DFT results

IrOsSe4 in P2/m (at p = 3 GPa) was studied in LDA, where its V/N equals 19.0 A^3/atom.

Experimentally, unstrained MgCu2SiSe4 (Pmn21) has a volume of 21.98 Å³/atom (293 K, diffraction). Within r²SCAN, MgCu2SiSe4 in Pmn21 (-4.5% uniaxial strain along [100]) is found to have a V/N of 21.6 A^3/atom.

Within GGA-PBE, Cd2CuGaSe4 in I-42m is found to have a V/N of 26.1 A^3/atom.

In experiments on Co (P63/mmc) at ambient pressure, the volume is 11.07 Å³/atom (diffraction). Within LDA, hcp Co in P6_3/mmc (at p = 6 GPa) is found to have a V/N of 9.8 A^3/atom.

Within SevenNet-0 (machine-learned potential), Cl12Cs4GaP in R-3m (remark: doubtful: it relaxed to a cell whose proportions differ from the given one's by over 8%) is found to have a V/N of 34.5 A^3/atom.

ordered Hf0.5Zr0.5S2 in P-3m1 was studied in LDA, where its V/N equals 20.9 A^3/atom.

HfIP in P3m1 was studied in vdW-DF2, where its V/N equals 30.6 A^3/atom.

Measurements on AuTe2Cl (Cmcm) at ambient pressure find a volume of 26.16 Å³/atom (diffraction). Within PET-OMat-S (machine-learned potential), AuTe2Cl in Cmcm (at 0.5 GPa) is found to have a V/N of 27.8 A^3/atom.